{"formula": "hexagonal trimanganese silicide", "sg": "P6_3/mmc", "xc": "r2SCAN meta-GGA", "remark": "not the ground state; doubtful", "volume [Å³ per atom]": 13.0, "measured": "Mn3Si (Fm-3m): volume 11.67 Å³/atom (diffraction)"}
{"formula": "2H-WSe2", "sg": "P63/mmc", "case": "at 4.5 GPa", "xc": "r²SCAN+D3(BJ)", "volume [Å³ per atom]": 19.1, "measured": "WSe2 (P63/mmc) at ambient pressure: volume 20.26 Å³/atom (diffraction)"}
{"formula": "tetragonal gallium(III) selenide", "sg": "I4_1md", "xc": "PBEsol+D3(BJ)", "volume [Å³ per atom]": 26.1, "measured": "Ga2Se3 (Cc): volume 24.56 Å³/atom (diffraction)"}
{"formula": "monoclinic Ba4Au2AsP", "sg": "P2/m", "xc": "DFT (PBEsol)", "ΘD (elastic) [K]": 153.9}
{"formula": "cubic OsGa", "sg": "Pm-3m", "case": "at the lattice parameters of FeGa", "xc": "HISS", "remark": "without LO-TO splitting", "highest Γ-point phonon frequency [1/cm]": 188}
{"formula": "ZrIn2Ga", "sg": "I4/mmm", "case": "at 1 GPa", "xc": "TPSS", "volume [Å³ per atom]": 20.3}
{"formula": "orthorhombic TiNb2RuN4", "sg": "Pmm2", "xc": "mBEEF", "volume [Å³ per atom]": 10.7}
{"formula": "monoclinic Mg2RuInGa2", "sg": "C2/m", "xc": "DFT-LDA", "remark": "doubtful: it includes the strain energy of another functional's geometry", "ΔH_mix relative to Mg2RuGa3 (R-3m) and Mg2RuIn3 (R-3m) [meV atom⁻¹]": 15.51}
{"formula": "Ba2ScLiO4", "sg": "P4/mmm", "xc": "MACE-MPA-0 (machine-learned potential)", "G_VRH [GPa]": 28.59, "isotropic Young's modulus in the Voigt–Reuss–Hill (VRH) scheme [GPa]": 75.74, "C11 [GPa]": 149.5, "C12 [GPa]": 40.81, "C13 [GPa]": 34.39, "C33 [GPa]": 131.9}
{"formula": "rhombohedral PdNiO2", "sg": "R-3m", "xc": "RPA@r²SCAN", "formation energy per atom [eV atom⁻¹]": -0.73}
{"formula": "VNb2CN2", "sg": "Amm2", "xc": "PET-OMat-S (machine-learned potential)", "remark": "without LO-TO splitting", "highest Γ-point phonon frequency [1/cm]": 631}
{"formula": "Na2AsPS4", "sg": "P1", "case": "-1% uniaxial strain along [001]", "xc": "r²SCAN0", "computed direct gap Eg,dir [eV]": 3.169}
{"formula": "orthorhombic YMnFeAl2C", "sg": "Pmmm", "xc": "DFT (PBEsol)", "remark": "doubtful: the cell and its end members may not have kept one structure", "ΔH_mix relative to YMn2Al2C (P4/mmm) and YFe2Al2C (P4/mmm) [meV atom⁻¹]": 9.855}
{"formula": "rhombohedral InGa3AlAs5", "sg": "R3m", "xc": "AK13", "computed direct gap Eg,dir [eV]": 0.958}
{"formula": "PrPt5", "sg": "P6/mmm", "xc": "PBEsol+SOC", "magnetic moment per atom [Bohr magnetons per atom]": 0.30}
{"formula": "monoclinic In3AsS2Se4", "sg": "Cm", "xc": "r²SCAN+SOC", "remark": "doubtful", "hole eff. mass (directional harmonic avg.) [m0]": 0.463}